CsSc2F7 (space group Cmmm), neutral F vacancy (site 3 of 3), 30-atom cell; HSE06 (remark: doubtful: the run may have ended in a false, metastable or unconverged electronic or spin state); computed maximum gap around the Fermi energy 7.870 eV; computed occupied-unoccupied gap 0.000 eV; maximum local spin moment 0.162 μB
hexagonal zinc telluride (space group P6422, #181), Ti_Zn defect, 1 of 12 replaced; evGW0@r2SCAN (remark: doubtful: the run may have ended in a false, metastable or unconverged electronic or spin state); computed maximum gap around the Fermi energy 1.198 eV; vs measured: undoped ZnTe (cubic, F-43m): band gap = 2.25 eV (300 K)
monoclinic Sc3PdAg3O8 (space group C2/m, #12), Cd_Ag defect (site 2 of 2), 1 of 6 replaced; r²SCAN (remark: doubtful: the cells may differ in a second way, such as a distortion that only some of them made, so their differences needn't come from the stated change); computed maximum gap around the Fermi energy 0.730 eV
tetragonal stannic sulfide (space group I41/amd, #141), Ru_Sn defect, 1 of 8 replaced; N12; computed maximum gap around the Fermi energy 0.905 eV; computed occupied-unoccupied gap 0.000 eV; vs measured: undoped SnS2 (hexagonal, P-3m1): band gap = 2.3 eV
monoclinic SrBi2O4 (space group C2/m, #12), Se_Bi defect (site 2 of 2), 1 of 8 replaced; rVV10 (remark: doubtful: a missing or small moment may come from starting with too little spin, or none); computed maximum gap around the Fermi energy 1.958 eV; computed occupied-unoccupied gap 0.000 eV
ilmenite lithium metaniobate, Sn_Li defect, 1 of 8 replaced; DD-r2SCANH; computed maximum gap around the Fermi energy 2.595 eV; computed occupied-unoccupied gap 2.317 eV; total spin magnetic moment of the cell 1 μB; maximum local spin moment 0.498 μB; vs measured: undoped LiNbO3 (R3c): optical gap = 3.79 eV
orthorhombic MgPb2SSe2 (space group Imm2, #44); HSE06; computed maximum gap around the Fermi energy 1.004 eV; computed occupied-unoccupied gap 1.004 eV
AsOF (space group P21/c), Mg substituting for As, 1 in 8; DD-r2SCANH (remark: doubtful); computed maximum gap around the Fermi energy 4.303 eV
SnGe3STe3 (space group Pm); HSE06; computed maximum gap around the Fermi energy 0.332 eV; computed occupied-unoccupied gap 0.332 eV
orthorhombic copper silver sulfide (space group Cmcm, #63), Mg_Cu defect, Mg doping level: 12.5%; HSE06; computed maximum gap around the Fermi energy 0.872 eV; computed occupied-unoccupied gap 0.000 eV; vs measured: undoped AgCuS (room-temperature orthorhombic (beta), Cmc21): band gap = 0.9 eV (optical diffuse reflectance)
3C-aluminium nitride, Zn_Al defect, 1 of 27 replaced; LDA; computed maximum gap around the Fermi energy 2.909 eV; computed occupied-unoccupied gap 0.000 eV; vs measured: undoped AlN (zincblende, F-43m): band gap = 5.34 eV
Na3LiI4 (space group Cmmm); LDA; computed maximum gap around the Fermi energy 3.644 eV; computed occupied-unoccupied gap 3.644 eV
triclinic CuHgF5 (space group P-1, #2); HISS (remark: doubtful); computed maximum gap around the Fermi energy 2.902 eV
Rb2Si2Se5 (space group C2/c), neutral Se vacancy (site 6 of 6), 36-atom cell; GW (G₀W₀@PBEsol); computed maximum gap around the Fermi energy 3.790 eV; computed occupied-unoccupied gap 3.790 eV
monoclinic Cs2RbInI4 (space group P2/m, #10), Hg_In defect, 1 of 4 replaced; HSE06; computed maximum gap around the Fermi energy 2.356 eV; computed occupied-unoccupied gap 0.823 eV; total spin magnetic moment of the cell 1 μB; maximum local spin moment 0.480 μB
orthorhombic SnAl2O4 (space group Ama2, #40); DD-PBE0; computed maximum gap around the Fermi energy 5.672 eV; computed occupied-unoccupied gap 5.672 eV
hexagonal Bi2Ge3O9 (space group P63/m, #176), P_O defect (next to 1 Ge), 1 of 18 replaced; HSE06 (remark: doubtful); computed maximum gap around the Fermi energy 1.918 eV
orthorhombic Ag2SnSiTe4 (space group Fmm2, #42); SCAN+rVV10; computed maximum gap around the Fermi energy 0.337 eV; computed occupied-unoccupied gap 0.337 eV
monoclinic BaScAsO5 (space group C2/c, #15), neutral V_As defect, 32-atom host supercell; HSE06; computed maximum gap around the Fermi energy 3.495 eV; computed occupied-unoccupied gap 1.266 eV; total spin magnetic moment of the cell 1 μB; maximum local spin moment 0.439 μB
monoclinic Si2S3Se (space group Cm, #8), O_S defect (site 1 of 3), O doping level: 6.67%; HSE12s+SOC; computed maximum gap around the Fermi energy 3.830 eV; computed occupied-unoccupied gap 3.830 eV
monoclinic La2YScO6 (space group Pm, #6), Sr_La defect (site 2 of 2), 1 of 8 replaced; HSE06; computed maximum gap around the Fermi energy 4.972 eV; computed occupied-unoccupied gap 0.000 eV; total spin magnetic moment of the cell 1 μB; maximum local spin moment 0.179 μB
triclinic InTeH (space group P1, #1), Cd_In defect (site 2 of 2), 1 of 8 replaced; rVV10; computed maximum gap around the Fermi energy 0.624 eV; computed occupied-unoccupied gap 0.000 eV
hexagonal RbKSc2S4 (space group P-6m2, #187); HSE06; computed maximum gap around the Fermi energy 2.852 eV; computed occupied-unoccupied gap 2.852 eV
hexagonal delafossite YCuO2, Ta_Y defect, Ta doping level: 25%; HSE06 (remark: doubtful); computed maximum gap around the Fermi energy 0.812 eV; vs measured: undoped YCuO2 (phase not stated): optical gap = 3.5 eV